Simulation summary

Task: estimate the DFT (PBEsol) result for Be4SeS3 (space group #215) (remark: without LO-TO splitting).
Answer: highest-frequency Γ mode without LO–TO splitting 658 cm-1

Q: What does DFT (PBEsol) give for Ti2CdSi (space group Pmmm) (+1.8% shear strain between [010] and [100])?
A: The N(E) within ~0.2 eV of E_F is 0.914 states/eV per atom, the average Fermi velocity is 2.403 10⁵ m/s, the E_strain is 1.444 meV atom⁻¹ and the shear stress component is 1.611 GPa.

Q: What does HSE06 hybrid DFT give for PbGeC2 (space group #156)?
A: The calculated lowest direct bandgap is 0.939 eV.

Task: estimate the SevenNet-0 (machine-learned potential) result for TiSiC2 (space group #186).
Answer: lowest ω_opt(Γ) (< 0 if imaginary) 114.4 cm-1

Task: estimate the SCAN result for AlGa3As4 (space group #121) (+1% uniaxial strain along [100]).
Answer: hole conductivity effective mass (directional harmonic mean) 0.136 mₑ

Q: What does HSE06@PBE give for RbCl (space group #221) (-0.5% biaxial strain in the (110) plane)?
A: The calculated bandgap is 6.46 eV.
In experiments on unstrained RbCl (NaCl type, Fm-3m), the band gap is 8.2 eV.

Q: What does TASK give for cubic perovskite TiSrO3?
A: The calculated bandgap is 2.71 eV.
As measured, it has a band gap of 3.3 eV (cubic perovskite, indirect, approximate).

Task: estimate the DFT (PBE) result for gupeiite (Fe3Si).
Answer: N(E) within ~0.2 eV of E_F 0.748 states/eV per atom, average Fermi velocity 2.599 10⁵ m/s, near-E_F spin polarization -12.16 % and largest single-site spin moment (m_max) 2.509 Bohr magnetons
Experiment gives it an ordered moment of 2.4 μB (for Fe).

Q: What does MACE-MPA-0 (machine-learned potential) give for Ge3Si2C (space group #156)?
A: The G_VRH is 34.39 GPa, the polycrystalline Young's modulus (Hill) is 90.78 GPa, the elastic stiffness c11 is 124.3 GPa, the elastic stiffness c12 is 56.75 GPa, the elastic stiffness c13 is 57.08 GPa and the elastic stiffness c33 is 174.0 GPa.

Task: estimate the PET-OMat-S (machine-learned potential) result for PdRuGe2 (space group #31) (+1.5% biaxial strain in the (100) plane, other dimensions held).
Answer: E_strain 7.898 meV atom⁻¹ and half-trace of the in-plane stress tensor (compression negative) 5.159 GPa

Q: What does PET-OMat-S (machine-learned potential) give for V8N5 (space group #65) (remark: without LO-TO splitting)?
A: The highest-frequency Γ mode without LO–TO splitting is 698 cm-1.

Q: What does DFT (PBEsol) give for 2H delafossite GaCuO2?
A: The mean atomic volume is 10.9 Å^3/atom.
Experimentally, GaCuO2 (R-3m) has a volume of 11.32 Å³/atom (diffraction).

Task: estimate the PBE0 result for ScYO3 (space group R3c) (-1.5% uniaxial strain along [0001]).
Answer: calculated bandgap 6.82 eV
Experiment gives ScYO3 (phase not stated) a band gap of 5.8 eV (film, co-sputtered on Ge).

Q: What does r2SCAN meta-GGA give for NaAu3Se2 (space group P-3m1)?
A: The lowest ω_opt(Γ) (< 0 if imaginary) is -43.86 cm-1.

Task: estimate the revTPSS result for Pb8S3Se3Te2 (space group #6).
Answer: calculated bandgap 0.40 eV

Q: What does DFT (PBEsol) give for gamma-Si3N4?
A: The total energy with respect to the P63/m structure is 78.23 meV atom⁻¹.

Q: What does DFT (PBEsol) give for an atomically thin sheet of GeSe2 (on the lattice of HfSe2)?
A: The mean nearest-neighbour (NN) spacing is 2.597 Å, the thickness t measured between outermost atomic centres is 2.932 Å and the average Ge-site bond length (6 nearest neighbors) is 2.597 Å.

Task: estimate the r2SCAN meta-GGA result for c-BN (-3% uniaxial strain along [111]).
Answer: E_strain 18.00 meV atom⁻¹ and stress along the uniaxial loading direction (positive for tension) -32.77 GPa

Q: What does r2SCAN meta-GGA give for GeZrO4 (space group #7)?
A: The electron effective mass is 0.96 mₑ.

Q: What does DFT-LDA give for HfTiSi2 (space group P21/m)?
A: The N(E) within ~0.2 eV of E_F is 0.278 states/eV per atom.

Task: estimate the PET-OMat-S+D3(BJ) (machine-learned potential) result for Cd5SeTe4 (space group #82).
Answer: mean atomic volume 33.4 Å^3/atom

Q: What does r2SCAN meta-GGA give for cubic perovskite KNiF3 (space group Pm-3m) (+1.5% biaxial strain in the (001) plane) (remark: not the ground state; without LO-TO splitting)?
A: The highest-frequency Γ mode without LO–TO splitting is 463 cm-1.
When unstrained KNiF3 (Pm-3m) is measured, the highest zone-centre phonon is 448 cm⁻¹ (at room temperature, by infrared reflectivity).

Q: What does DFT (PBEsol) give for double perovskite InAgCs2F6?
A: The calculated bandgap is 1.86 eV.

Task: estimate the DFT (PBE) result for orthorhombic ZnGeN2 (space group #33) (+1.2% biaxial strain in the (010) plane).
Answer: largest N–ligand distance in the first coordination shell 2.086 Å and out-of-plane strain normal to (010) -0.748 %